When the (110) surface of ScInN2 (space group P4/mmm) (6.9 Å film) is calculated with r2SCAN+D3(BJ)-ATM, the conduction band minimum below the vacuum level is 3.66 eV. We ran DFT-PBE on a neutral Mo-on-W antisite in W2MoSi6 (space group C222) (36-atom cell, from the pure elements) (remark: doubtful: it includes the strain energy of another functional's geometry) and found that its E_form is -0.60 eV. When hexagonal ScSn3 (space group P6_3/mmc) is calculated with WC, the density of states N(E) averaged over approximately EF ± 0.4 eV is 0.604 states/eV per atom. When monoclinic SnSi2 (space group Cm) is calculated with PBE+D3(BJ), the formation energy from the elements is 0.15 eV per atom. We ran DFT (LDA) on a (0 1 0)-oriented monoclinic ScMnAu4 surface (space group C2/m) (7.2 Å thick layer) and found that its magnetic moment is 0.71 Bohr magnetons per atom. We ran DFT-PBEsol on an As dopant on a Ge site (AsGe) (site 2 of 7) in rhombohedral Ge7Si (space group R3m) (14.3% As-doped) and found that its cell parameter a is 4.074 Å, its lattice constant c is 38.23 Å, its ⟨dNN⟩ (dopant site, 4-fold coordination) is 2.451 Å and its change in average atomic volume is 2.304 %. We ran revPBE on a (0 0 1)-oriented MnP-type nickel monosilicide surface (space group Pnma) (11.2 Å thick layer) (remark: doubtful: it includes the strain energy of another functional's geometry) and found that its surface formation energy is 1.90 J/m2. When WMo3Se3Te5 (space group P3m1) is calculated with optB88-vdW, the computed gap between the highest occupied and lowest unoccupied levels is 0.094 eV. We ran DFT (LDA) on Au substituting for Zn in ZnO (space group F-43m) (1 in 16) (remark: doubtful: the moment doesn't fit the electron count, so bands are partly filled on this k-mesh) and found that its total magnetic moment per cell is 0.790 Bohr magnetons and its maximum site-projected spin moment is 0.254 Bohr magnetons. When ZnAg11Sb4 (space group Fmm2) is calculated with DFT-PBEsol, the density of states N(E) averaged over approximately EF ± 0.4 eV is 0.295 states/eV per atom. When tetragonal BaMg2Sb2 (space group P4/nmm) is calculated with PW91, the density of states N(E) averaged over approximately EF ± 0.4 eV is 0.367 states/eV per atom. When an I dopant on a Te site (ITe) (next to 3 Ga) in trigonal InGaSeTe (space group P3m1) (1 of 8 replaced) is calculated with PBE+D3(BJ) (remark: doubtful), the substitution energy is 0.37 eV. When rhombohedral InAl2GaO6 (space group R3) is calculated with DFT (LDA) (remark: doubtful: it includes the strain energy of another functional's geometry), the formation energy referenced to the R3 phases of InAl3O6 and InGa3O6 is 13.56 meV per atom. We ran HSE06@PBE on a sheet of Mo2SeS3 (space group Cm) (2 layers) and found that its computed VBM–CBM gap is 1.72 eV. Measurements on Mo2SeS3 (alloy, P63/mmc) find an optical gap of 1.79 eV (1 layer, photoluminescence). We ran DFT (LDA) on a (1 0 0)-oriented monoclinic W3Mo2 surface (space group C2/m) (19.2 Å thick layer) and found that its mean nearest-neighbour (NN) spacing is 2.642 Å, its distance between the top and bottom atomic planes of the slab is 17.56 Å and its shortest nearest-neighbor distance is 2.523 Å. When a (1 1 0)-oriented orthorhombic CuAl7 surface (space group Pmmm) (6.8 Å thick layer) is calculated with MACE-MPA-0 (machine-learned potential), the surface formation energy is 0.73 J/m2. When CuAu-ordered Ga2SbAs is calculated with BLYP, the computed VBM–CBM gap is 0.00 eV. In the lab, GaAs0.5Sb0.5 (alloy, F-43m) shows a band gap of 0.81 eV. When a (1 0 0)-oriented tetragonal SnCO4 surface (space group I-4) (9.7 Å thick layer) is calculated with DFT-r2SCAN, the ionization potential is 8.76 eV. We ran DFT (LDA) on a (11-20)-oriented trigonal CaAl2PbSi surface (space group P3m1) (8.7 Å thick layer) and found that its ionization potential is 3.91 eV. We ran DFT-PBEsol on a (0 1 0)-oriented orthorhombic W2GeSi3 surface (space group Cmmm) (11.9 Å thick layer) and found that its density of states N(E) averaged over approximately EF ± 0.2 eV is 0.472 states/eV per atom. We ran DFT-PBEsol on trigonal TiSiC2 (space group P3m1) and found that its cell parameter a is 3.183 Å and its lattice constant c is 15.84 Å. When Ti substituting for Nb (site 3 of 5) in Nb5C2N3 (space group Cm) (1 in 15) is calculated with SevenNet-0 (machine-learned potential), the substitution energy is -0.98 eV. When the (010) surface of YPb2VO6 (space group Amm2) (6.2 Å film) is calculated with vdW-DF (remark: doubtful: it includes the strain energy of another functional's geometry), the surface formation energy is 0.62 J/m2. We ran PET-OMAD-S (machine-learned potential) on CuAu-I AlInAs2 and found that its mean atomic volume is 25.4 Å^3/atom. When tetragonal gallium(III) antimonide (space group I-4m2) is calculated with DFT-r2SCAN, the density of states N(E) averaged over approximately EF ± 0.2 eV is 0.354 states/eV per atom and the mean Fermi speed is 12.83 10⁵ m/s. We ran DFT-PBE on orthorhombic PdCo6AgIn4 (space group Pmm2) and found that its formation energy from the elements is 0.21 eV per atom. We ran DFT-PBEsol on LaBi2 (space group Cmce) (remark: doubtful) and found that its density of states N(E) averaged over approximately EF ± 0.4 eV is 0.455 states/eV per atom. We ran vdW-DF on NaI3O8 (space group P-4) and found that its mean atomic volume is 17.0 Å^3/atom. When orthorhombic FeCoB (space group Pbcm) is calculated with DFT-PBE, the density of states N(E) averaged over approximately EF ± 0.4 eV is 0.848 states/eV per atom, the spin polarization P close to the Fermi level is -36.89 % and the maximum site-projected spin moment is 2.042 Bohr magnetons. When a two-dimensional structure of rhombohedral Ga2SeS (space group R3m) (3-layer) is calculated with RPBE+D3(BJ), the computed direct gap Eg,dir is 1.410 eV. When a Nb dopant on a Hf site (NbHf) in hexagonal HfNi2Sb (space group P6_3/mmc) (25% Nb-doped) is calculated with DFT (LDA), the density of states N(E) averaged over approximately EF ± 0.4 eV is 0.545 states/eV per atom. We ran PBE+rVV10L on a Cu dopant on a Pb site (CuPb) (site 2 of 2) in tetragonal lead zirconate titanate 50/50 (space group P4mm) (1 of 6 replaced) and found that its total magnetic moment per cell is 0.997 Bohr magnetons and its maximum site-projected spin moment is 0.518 Bohr magnetons.